PrAlSn (I41md), +3% (001) biaxial strain
functional: rSCAN
density of states within about 0.2 eV of the Fermi level: 1.250 states/eV per atom
spin polarisation near the Fermi level: 75.39 %
largest spin moment on one atom: 2.186 μB

Li2PbAl (P4/mmm)
functional: DFT-PBE
remark: doubtful: the k-mesh, or the interpolation on it, may be too coarse
density of states within about 0.2 eV of the Fermi level: 0.297 states/eV per atom
mean Fermi velocity: 8.883 10⁵ m/s

Mn3GaN (Pm-3m)
functional: DFT (LDA)
density of states within about 0.2 eV of the Fermi level: 0.734 states/eV per atom
spin polarisation near the Fermi level: -25.49 %
largest spin moment on one atom: 1.014 μB
experimental value: ordered moment 2.34 μB (cubic, for Mn, 4.2 K)

GaAlB2As4 (Pmm2)
functional: DFT-PBEsol
density of states within about 0.2 eV of the Fermi level: 0.307 states/eV per atom

LiY3Pd2Cd2 (R-3m)
functional: WC
density of states within about 0.2 eV of the Fermi level: 0.871 states/eV per atom

CeRu2Si2 (I4/mmm), -1% (001) biaxial strain
functional: DFT-r2SCAN
remark: doubtful
density of states within about 0.2 eV of the Fermi level: 1.070 states/eV per atom

TaNbCN (P3m1)
functional: DFT-PBEsol
density of states within about 0.2 eV of the Fermi level: 0.599 states/eV per atom
mean Fermi velocity: 3.381 10⁵ m/s

Au4In3Sn (Pmm2), -2.4% uniaxial strain along [001]
functional: PBE+D3
density of states within about 0.2 eV of the Fermi level: 0.325 states/eV per atom

Ba2MnVSb4 (I-4m2), +1.5% (001) biaxial strain
functional: DFT-PBEsol
remark: not the ground state
density of states within about 0.2 eV of the Fermi level: 0.682 states/eV per atom
spin polarisation near the Fermi level: -14.44 %
largest spin moment on one atom: 3.188 μB
energy relative to the unstrained cell: 2.471 meV/atom
mean in-plane stress, positive in tension: 0.857 GPa

CdZn5Sb4 (P-42m)
functional: DFT-PBEsol
remark: doubtful
density of states within about 0.2 eV of the Fermi level: 0.264 states/eV per atom

PtNi3GeSi3 (Pm), +2.4% biaxial strain in the (001) plane, other dimensions held
functional: DFT-PBE
density of states within about 0.2 eV of the Fermi level: 0.315 states/eV per atom
energy relative to the unstrained cell: 16.61 meV/atom
mean in-plane stress, positive in tension: 7.824 GPa

rock-salt ZrN
functional: DFT-r2SCAN
density of states within about 0.2 eV of the Fermi level: 0.323 states/eV per atom
mean Fermi velocity: 10.48 10⁵ m/s
shear modulus (Hill average): 159.4 GPa
Young's modulus (Hill average): 398.1 GPa
elastic constant C11: 560.5 GPa
elastic constant C12: 116.1 GPa
experimental value: shear modulus 153 GPa (rock salt, average shear modulus), Young's modulus 510 GPa (fcc), C11 471 GPa (295 K, neutron scattering), C12 88 GPa (rock salt)

δ-WN (P-6m2)
functional: vdW-DF-cx
density of states within about 0.2 eV of the Fermi level: 0.500 states/eV per atom
mean Fermi velocity: 7.269 10⁵ m/s
energy relative to the wurtzite structure: -101.7 meV/atom

Zr4CN3 (R-3m), +1.2% biaxial strain in the (0001) plane
functional: PW91
density of states within about 0.2 eV of the Fermi level: 0.299 states/eV per atom

Mn2Cu3Ni3 (P4mm)
functional: DFT (LDA)
density of states within about 0.2 eV of the Fermi level: 0.385 states/eV per atom
spin polarisation near the Fermi level: 13.61 %
largest spin moment on one atom: 3.353 μB

Li2CuAs (Fm-3m), in the Li2NaAs lattice
functional: DFT (LDA)
density of states within about 0.2 eV of the Fermi level: 0.347 states/eV per atom
mean Fermi velocity: 5.346 10⁵ m/s